Simulation summary

RuB2 (Pmmn)
functional: SevenNet-0 (machine-learned potential)
V/N: 9.0 Å^3/atom
experimental value: volume 8.97 Å³/atom (diffraction)

Ca9In4 (I4/m)
functional: GGA-PBEsol
V/N: 31.8 Å^3/atom

TaNb3Co4 (Pm)
functional: MACE-MPA-0 (machine-learned potential)
V/N: 14.4 Å^3/atom

monoclinic BeAg₂SnTe₂S₂ (C2)
functional: PET-OMat-S (machine-learned potential)
V/N: 26.0 Å^3/atom

orthorhombic TiNb₅Ni₆ (Immm)
functional: GGA-PBEsol
V/N: 13.8 Å^3/atom

tetragonal LiZn₃Sc₈Ni₄ (I4/mmm)
functional: PET-OMat-S (machine-learned potential)
V/N: 17.4 Å^3/atom

LaRhGa4Si2 (P4/mmm)
functional: GGA-PBEsol
V/N: 17.9 Å^3/atom

Y6Ga2Se9S3 (P1)
functional: GGA-PBEsol
V/N: 24.4 Å^3/atom

tetragonal Tl₂CdGeSe₄ (I4̄2m)
functional: r2SCAN meta-GGA
V/N: 27.9 Å^3/atom

monoclinic W₅Mo (C2/m)
functional: GGA-PBEsol
V/N: 15.6 Å^3/atom

monoclinic NaAgBi₂W₄O₁₆ (Cm)
functional: MACE-MPA-0 (machine-learned potential)
V/N: 14.3 Å^3/atom

orthorhombic RbKCdSi (Amm2)
functional: PET-OMat-S (machine-learned potential)
V/N: 36.1 Å^3/atom

Mn6BSi2 (P-62m)
functional: GGA-PBEsol
V/N: 10.4 Å^3/atom

monoclinic AuCNS (C2/c)
functional: GGA-PBEsol
V/N: 19.0 Å^3/atom

trigonal Nb₁₂Ga₆BC₅ (P3̄1m)
functional: SevenNet-l3i5 (machine-learned potential)
V/N: 14.9 Å^3/atom

tetragonal MnN (I4/m)
functional: MACE-MPA-0 (machine-learned potential)
V/N: 11.0 Å^3/atom